NiCoO2 [#166] by DFT (PBE) → net magnetic moment 0.25 μB/atom
Hf3SrBa2O9 [#123] by SevenNet-l3i5 (machine-learned potential) → elastic constant C44 84.35 GPa, Poisson's ratio (Hill average) 0.247, longitudinal speed of sound in a polycrystal 6.055 km/s, transverse speed of sound in a polycrystal 3.508 km/s, elastic Debye temperature 473.9 K
ordered NiGe0.5Si0.5 [#31] by PW91 → density of states within about 0.2 eV of the Fermi level 0.287 states/eV per atom
Al2Ga3InSb6 [#8], -1.6% strain applied along the [010] axis by DFT (PBEsol) → volume 29.5 Å³/atom
FeCuI4 [#8], (001) plane strained biaxially by -1.5% by DFT-LDA → volume 27.0 Å³/atom
ZnMg2O3 [#139], biaxially strained by +1.6% in the (001) plane, cell otherwise fixed by optB88-vdW → mean electron effective mass 0.28 m_e
AlInAsSb [#160] by DFT (PBEsol) → density 4.924 g/cm³, mean distance to the nearest neighbour 2.611 Å, lattice constant a 4.306 Å, lattice constant c 21.33 Å, mean distance from the Al site to its 4 nearest neighbours 2.596 Å
In2SeS [P-6m2] by GW (G0W0 from PBE) (remark: doubtful: differences from other cells or methods may come from unequal k-meshes, smearings or other settings) → calculated smallest direct gap 1.083 eV
AuCl [#186] by PBE+D3 → volume 23.0 Å³/atom
ZnLiC12 [#191] by PBE+D4 → density of states within about 0.4 eV of the Fermi level 0.133 states/eV per atom
CoRh [#187], (0001) plane strained biaxially by +1% by DFT (PBEsol) → density of states within about 0.2 eV of the Fermi level 1.189 states/eV per atom, mean Fermi velocity 3.396 10⁵ m/s, spin polarisation near the Fermi level -5.37 %, largest spin moment on one atom 1.933 μB, energy relative to the unstrained cell 3.858 meV/atom, mean in-plane stress, positive in tension 4.988 GPa
MoTiLi2O6 [#146] by DFT-LDA → calculated band gap 2.60 eV
Hf2ZrS6 [Immm] by MACE-MPA-0 (machine-learned potential) → volume 20.3 Å³/atom
Al3Cu3Ag2 [#12] by vdW-DF-cx → volume 14.2 Å³/atom
Ga2LiAu [#225] by MACE-MPA-0 (machine-learned potential) → lowest optical phonon at the zone centre (negative if imaginary) 97.95 cm⁻¹
AlRuLa2O6 [#123] by CHGNet 0.3.0 (machine-learned potential) (remark: without LO-TO splitting) → highest zone-center phonon frequency 731 cm-1
tetragonal TiBaO3 [#99], (100) plane strained biaxially by +0.5% by PBE0 → calculated band gap 4.07 eV; vs experimental value: unstrained TiBaO3 (tetragonal, P4mm): band gap 3.3 eV
NbTi2MoN4 [P4/mmm], at 8 GPa by PET-OMat-S (machine-learned potential) → volume 9.9 Å³/atom
NbTiGe2Si2 [#22] by PET-OMAD-S (machine-learned potential) → shear modulus (Hill average) 105.1 GPa, Young's modulus (Hill average) 252.9 GPa, Poisson's ratio (Hill average) 0.203, longitudinal speed of sound in a polycrystal 6.661 km/s, transverse speed of sound in a polycrystal 4.065 km/s, elastic Debye temperature 543.3 K
Cu2Sn3CdO6 [#99], (001) plane strained biaxially by -1.5% by PBE+D3(BJ) → volume 14.6 Å³/atom
NiCrCa2O6 [#123] by DFT (PBEsol) → formation energy -2.10 eV/atom
ordered Ge0.5Si2.5N4 [#166], (0001) plane strained biaxially by -2% by DFT (PBEsol) → strain normal to the (0001) plane 0.536 %
Na2Mn2B2O7 [Cc] by PBE+U → net magnetic moment 0.61 μB/atom
MgHgS2 [R3m] by DFT (PBE) → lowest optical phonon at the zone centre (negative if imaginary) 47.32 cm⁻¹
alpha-CsCl [#221], (001) plane strained biaxially by +1% by revPBE (remark: without LO-TO splitting) → highest zone-center phonon frequency 65 cm-1; vs experimental value: CsCl (Pm-3m): highest zone-centre phonon 101 cm⁻¹ (film, far-infrared transmission)
Sb2S2Te [I4/mmm] by PET-MAD-S 1.6 (machine-learned potential) → volume 25.6 Å³/atom
TiZrBa2O6 [#38], (001) plane strained biaxially by +3% by HSE06 hybrid DFT → calculated band gap 4.09 eV; vs experimental value: unstrained TiZrBa2O6 (alloy, Pm-3m): band gap 3.3 eV (diffuse reflectance)
ordered Ga0.5Al0.5P [#156] by DFT (PBEsol) → bulk modulus 86 GPa
Al5Co3Ir2 [#187] by DFT (PBE) → volume 14.0 Å³/atom
ZrTiI8 [P2] by PET-OMAD-S+D3(BJ) (machine-learned potential) → formation energy -1.19 eV/atom
ZrGeO4 [#125] by HSE06 hybrid DFT → calculated band gap 5.35 eV
FeRuLa2Si2 [#115] by LDA (VWN) → density of states within about 0.2 eV of the Fermi level 0.818 states/eV per atom